First-principles data

We ran MACE-MPA-0 (machine-learned potential) on CdIn$_{2}$Mg$_{9}$ [#164] and found that its compression modulus is 36 GPa. We ran HSE06 hybrid DFT on Cu2Ag3 [Immm] and found that its near-Fermi-level density of states (DOS, window half-width ≈ 0.2 eV) is 0.214 states/eV per atom. We ran LAK on epsilon-Ag$_{3}$Sn (+2% biaxial strain in the (001) plane) and found that its near-Fermi-level density of states (DOS, window half-width ≈ 0.2 eV) is 0.236 states/eV per atom. We ran DFT (PBEsol) on TaRuC [P-62m] (remark: without LO-TO splitting) and found that its highest-frequency Γ mode without LO–TO splitting is 509 cm⁻¹. When Ba$_{2}$Cu [#139] (on the lattice of Ba2Ag) is calculated with rev-vdW-DF2, the wavenumber of the lowest-lying optical phonon at the Brillouin zone centre (negative if imaginary) is 43.70 cm⁻¹. When orthorhombic lanthanum tantalate (-2.4% biaxial strain in the (010) plane) is calculated with RS-DDH+SOC, the calculated electronic band gap is 5.52 eV. We ran HISS on AsIn$_{2}$O$_{8}$Ta [#65] and found that its calculated electronic band gap is 3.87 eV. We ran PET-OMat-S (machine-learned potential) on Ca2RhGaN [P4/mmm] and found that its compression modulus is 72 GPa. We ran HSE06 hybrid DFT on rutile-type zirconia [#136] (+1% biaxial strain in the (001) plane) and found that its calculated minimum direct energy gap is 5.140 eV. Experiment gives unstrained ZrO2 (monoclinic, P21/c) a smallest direct gap of 5.3 eV (electron energy loss spectroscopy). When BeZn2CdSe4 [P-42m] is calculated with r2SCAN meta-GGA, the cell parameter a is 5.687 Å, the c-axis lattice parameter is 5.597 Å, the crystallographic density D$_{x}$ is 5.211 g/cm3 and the average nearest-neighbour interatomic distance is 2.368 Å. When BC$_{2}$Mg$_{2}$ [#139] is calculated with r2SCAN meta-GGA, the near-Fermi-level density of states (DOS, window half-width ≈ 0.2 eV) is 0.188 states/eV per atom. When GeHfO$_{7}$SiSn [#1] (-3.6% uniaxial strain along [001], other dimensions held) is calculated with AK13, the average electronic part of the relative permittivity is 3.741 and the long-wavelength index of refraction (isotropic average) is 1.934. We ran HSEsol on copper(II) phosphide [#115] and found that its calculated electronic band gap is 0.00 eV. We ran DFT (PBEsol) on plutonium trichloride [#176] (+4.5% biaxial strain in the (0001) plane, other dimensions held) (remark: doubtful) and found that its near-Fermi-level density of states (DOS, window half-width ≈ 0.2 eV) is 2.306 states/eV per atom and its spin polarization ratio near the Fermi energy is 100 %. We ran r2SCAN meta-GGA on AsAu$_{4}$Ca$_{4}$P$_{3}$ [#42] and found that its average volume per atom is 21.4 Å³ per atom. We ran r2SCAN meta-GGA on Cu$_{8}$NiTi$_{3}$ [#164] and found that its average volume per atom is 12.6 Å³ per atom.